Experimentally, CHf (Fm-3m) has a formation enthalpy of -226 kJ/mol, or -1.17 eV/atom (298 K). With r2SCAN, we obtain for B1 CHf (remark: doubtful: it includes the strain energy of another functional's geometry) an E_form of -1.18 eV per atom.
With PBEsol, we obtain for the Mg_Na defect in O3-NaO2Rh (biaxial ε∥ = -3% on (0001), 25% Mg) (remark: doubtful) a net spin magnetic moment per cell of 1 Bohr magnetons and a maximum site-projected spin moment of 0.748 Bohr magnetons.
Calculations on a (100) slab of AsFe2LaN (#63) (film thickness 7.7 Å) with PET-OMat-S (machine-learned potential) yield a surface energy σ of 1.43 J/m^2.
With PBEsol, we obtain for a neutral Ta vacancy in TaNbC2 (P4/mmm) (32-atom cell) an average outward breathing displacement of the defect's nearest neighbours of 0.021 angstrom and a largest displacement of a host atom of 0.067 angstrom.
Calculations on the (11-20) surface of KBrF6 (R-3) (11.3 Å film) with LDA yield an electron affinity (EA) of 5.38 eV.
When Au (Fm-3m) is measured, the mean surface energy is 1.41 J/m² (at melting point, in vacuum, zero creep). Calculations on a (110) slab of body-centered cubic Au (film thickness 9.3 Å) with PBE yield a surface energy σ of 0.79 J/m^2.
In experiments on bulk SiC (3C, F-43m), the smallest direct gap is 6.0 eV (298 K). Calculations on the (10-10) surface of 4H-SiC (P63mc) (5.4 Å film, hydrogen-capped) with PBE yield a calculated direct band gap of 3.155 eV.
With PBE, we obtain for CNTa2 (#44) a mean density of states in a window of roughly ±0.4 eV centred on EF of 0.482 states/eV per atom.
With r2SCAN, we obtain for a (001)-oriented slab of MoW (slab thickness ca. 10 Å, Miller indices {211} in the underlying cubic lattice, Nb substitution at the outermost W positions) a mean density of states in a window of roughly ±0.2 eV centred on EF of 0.619 states/eV per atom.
Calculations on SSr2Te (#123) with r2SCAN yield an ε∞ (isotropic average) of 4.825 and a directionally averaged long-wavelength refractive index of 2.197.
Calculations on the Sn_Al defect (site 2 of 3) in akdalaite (Al5HO8) (1/10 substitution) with HSE06 (remark: doubtful) yield a net spin magnetic moment per cell of 0.500 Bohr magnetons and a maximum site-projected spin moment of 0.223 Bohr magnetons.
With r2SCAN, we obtain for a (001) slab of N3Ta2Ti (#139) (film thickness 19.5 Å) a WF of 2.79 eV.
Calculations on a (001) slab of B20 AlPt (#198) (film thickness 9.7 Å) with PBEsol yield a WF of 4.57 eV.
With PBE, we obtain for a (11-20) slab of GaN4ScY2 (#160) (film thickness 4.9 Å) an E_vac − E_VBM of 3.27 eV.
Calculations on AsSb (#160) with PBEsol yield a mean density of states in a window of roughly ±0.2 eV centred on EF of 0.073 states/eV per atom.
With PBEsol, we obtain for a (010) slab of fergusonite NbO4Y (film thickness 5.5 Å) an E_vac − E_VBM of 7.11 eV.
Experiment gives MoSSe (P3m1) an optical gap of 1.68 eV (film, 1 layer, photoluminescence). With r2SCAN+rVV10, we obtain for MoSSe (#156) a calculated largest Eg near the Fermi energy of 0.709 eV and a calculated occupied-unoccupied gap of 0.709 eV.
Calculations on a sheet of Nb2CS2 (R-3m) (1 layer) with r2SCAN+D3(BJ) yield a mean density of states in a window of roughly ±0.2 eV centred on EF of 0.301 states/eV per atom.
With PET-OMat-S (machine-learned potential), we obtain for As2Cs3I9 (#164) a bulk elastic modulus of 6 GPa.
With PBEsol, we obtain for a (100) film of AlCu (about 11 Å thick, with In for the outermost Al) a mean density of states in a window of roughly ±0.2 eV centred on EF of 0.323 states/eV per atom.
Calculations on a (100) slab of MoSi6W2 (#12) (film thickness 7.8 Å) with WC yield a mean density of states in a window of roughly ±0.2 eV centred on EF of 0.569 states/eV per atom.
Calculations on a (110) slab of rutile HfO2 (#136) (film thickness 13.5 Å) with LDA yield a surface energy σ of 1.29 J/m^2.
Calculations on the Ge_Sb defect in Al3As2Sb (#119) (1/5 substitution) with PBE yield an energy of substitution of 0.92 eV.
With vdW-DF-cx, we obtain for the Vac_Se[0] defect (site 1 of 5) in SSe5Sn3 (#156) (36 atoms per supercell, pure elements as reference) (remark: doubtful: it includes the strain energy of another functional's geometry) a defect formation energy of 1.33 eV.